Crystal & Symmetry & Case & Theory & Remark & Result & experiment \\
\hline
maricite-type MgAgVO$_4$ & - & - & PBE+U & - & largest local spin magnetic moment μ$_{spin}$ 0.000 μB & - \\
manganese(II) selenide & Cmc2$_1$ & uniaxial strain ∥ [010]: +2%, transverse dimensions constant & PBEsol & - & largest local spin magnetic moment μ$_{spin}$ 3.950 μB; energy difference ΔE with respect to the unstrained lattice 1.187 meV per atom; applied uniaxial stress (σ > 0 for tension) 1.169 GPa & - \\
Cs$_2$In$_2$Cr$_2$O$_7$ & P-31m & - & r2SCAN & - & largest local spin magnetic moment μ$_{spin}$ 2.920 μB & - \\
layered Li2MnO3 & C2/m & - & PBEsol & - & largest local spin magnetic moment μ$_{spin}$ 2.788 μB & ordered moment 2.345 μB (for Mn, 6 K, neutron powder diffraction) \\
Rb$_2$LiFeF$_6$ & P-3m1 & - & PBE & - & largest local spin magnetic moment μ$_{spin}$ 3.902 μB & - \\
VMoO5 & P4/n & - & r2SCAN & - & largest local spin magnetic moment μ$_{spin}$ 0.967 μB & ordered moment 0.41 μB (for V, 2 K, neutron powder diffraction) \\
FeSbO4 & F222 & +2.4% biaxial strain in the (100) plane, other dimensions held & PBE+U & - & largest local spin magnetic moment μ$_{spin}$ 4.227 μB & - \\
BaMnSb2 & I4/mmm & +3% biaxial strain in the (001) plane & r2SCAN & - & largest local spin magnetic moment μ$_{spin}$ 4.062 μB & BaMnSb2 (I4/mmm): ordered moment 3.95 μB (for Mn, at 4 K, by neutron diffraction, on a single crystal) \\
Mn$_6$Rh$_6$NiGa$_2$ & Fd-3m & - & PBE & - & largest local spin magnetic moment μ$_{spin}$ 3.530 μB & - \\
BiMn$_2$ScO$_6$ & R3 & ε$_{biax}$ = -2.4% in the (0001) plane & HSE06 & - & largest local spin magnetic moment μ$_{spin}$ 4.354 μB & - \\
CsMnCoF$_5$ & Imma & - & PBE+U & - & largest local spin magnetic moment μ$_{spin}$ 4.670 μB & - \\
silver chromium disulfide & R3m & uniaxial strain ∥ [0001]: +2%, transverse dimensions constant & r2SCAN+rVV10 & - & largest local spin magnetic moment μ$_{spin}$ 3.047 μB & AgCrS2 (R3m): ordered moment 2.66 μB (for Cr, at 1.5 K, by neutron diffraction, on a powder) \\
Au$_3$VO$_4$ & C2/c & - & r2SCAN & - & largest local spin magnetic moment μ$_{spin}$ 0.000 μB & - \\
CdMn$_2$ZnTe$_4$ & Pm & - & HSE06 & - & largest local spin magnetic moment μ$_{spin}$ 4.509 μB & - \\
MnFeAlO$_4$ & Pnma & - & PBE+U & - & largest local spin magnetic moment μ$_{spin}$ 4.580 μB & - \\
Ca$_2$Mn$_2$N & P4/mmm & ε$_{biax}$ = +1% in the (001) plane & PBEsol & doubtful: differences from other cells or methods may come from unequal k-meshes, smearings or other settings & largest local spin magnetic moment μ$_{spin}$ 3.881 μB & - \\
Na$_5$CoSO$_2$ & P4/mmm & ε$_{biax}$ = -1.5% in the (001) plane & PBE+U & - & largest local spin magnetic moment μ$_{spin}$ 1.925 μB & - \\
CsNa2Fe2F7 & I4/mmm & - & PBE+U & - & largest local spin magnetic moment μ$_{spin}$ 3.760 μB & - \\
manganese silicon nitride & Pna2$_1$ & ε$_{biax}$ = +1% in the (010) plane & LAK & - & largest local spin magnetic moment μ$_{spin}$ 4.301 μB & - \\
RbNiCrF$_6$ & Imma & - & r2SCAN & - & largest local spin magnetic moment μ$_{spin}$ 2.860 μB & - \\
KNa$_7$Ni$_2$O$_6$ & C2/m & - & r2SCAN & - & largest local spin magnetic moment μ$_{spin}$ 1.470 μB & - \\
G-phase Ta$_6$Ni$_{16}$Si$_7$ & - & - & PBE & - & largest local spin magnetic moment μ$_{spin}$ 0.000 μB & - \\
GeCr$_2$O$_4$ & Fd-3m & - & PBE & not the ground state; doubtful & largest local spin magnetic moment μ$_{spin}$ 2.454 μB & - \\
HfVO$_4$ & P-4m2 & pressurized to 20 GPa & HSE06 & - & largest local spin magnetic moment μ$_{spin}$ 1.019 μB & - \\
CsRb$_2$Fe$_2$F$_9$ & P6$_3$/mmc & - & PBE+U & - & largest local spin magnetic moment μ$_{spin}$ 4.390 μB & - \\
Ag$_3$MnI$_6$O$_{18}$ & P-1 & - & PBE+U & - & largest local spin magnetic moment μ$_{spin}$ 3.940 μB & - \\
LaY$_3$Ni$_4$Si$_4$ & P4mm & - & PBE & - & largest local spin magnetic moment μ$_{spin}$ 0.020 μB & - \\
Fe9Au2Ga10 & C2/m & - & PBE & - & largest local spin magnetic moment μ$_{spin}$ 2.280 μB & - \\
CsCdMnF$_6$ & Imma & - & r2SCAN & - & largest local spin magnetic moment μ$_{spin}$ 3.720 μB & - \\
BaFe2B2O7 & Cmcm & - & PBE+U & - & largest local spin magnetic moment μ$_{spin}$ 4.210 μB & - \\
La$_8$Ni$_3$MnO$_{17}$ & C2 & - & PBE+U & - & largest local spin magnetic moment μ$_{spin}$ 3.240 μB & - \\
molybdenum(III) chloride & - & 2D slab & HSE06@PBE & not the ground state & largest local spin magnetic moment μ$_{spin}$ 0.772 μB & - \\